Computed values

PET-OMat-S (machine-learned potential) run on xenotime-type LuPO₄, -1.5% uniaxial strain along [001] finished: cell volume per atom = 12 A^3/atom; vs lab value: unstrained LuPO4 (I41/amd): volume 11.45 Å³/atom (diffraction)